DFT results

tetragonal BaMn2Sb2 [I4/mmm, #139], +2% uniaxial strain parallel to [100]; HSE06 (remark: not the ground state); calculated band gap: 0.0 eV; vs observed: unstrained BaMn2Sb2 (tetragonal ThCr2Si2-type, I4/mmm): band gap = 0.41 eV (four-probe electrical resistivity)
HfZrRu2As2 [P-4m2]; SCAN+rVV10; density of states within about 0.2 eV of the Fermi energy: 1.102 states/eV per atom
tetragonal RhCu8 [I4/mmm, #139]; PBEsol; average volume per atom: 12 Å³ per atom
cubic ZrAuZn2 [Fm-3m, #225]; rSCAN; density of states within about 0.2 eV of the Fermi energy: 0.470 states/eV per atom; Fermi-surface average of vF: 4.789 10⁵ m/s